formula & symmetry & system & functional & average volume per atom [Å³ per atom] & experiment \\
\hline
cubic Co2NiS4 & Fd-3m, #227 & - & PBEsol & 13.9 & - \\
B2 AuY & - & - & MACE-MPA-0 (machine-learned potential) & 23.5 & volume = 22.54 Å³/atom (diffraction) \\
AlGa2N3 & P-3m1 & - & PBE & 9.3 & - \\
4H-CSi & P6_3mc, #186 & +2% uniaxial strain along [0001] & EDIP (force field) & 10.5 & unstrained CSi (R3m): volume = 10.33 Å³/atom (diffraction) \\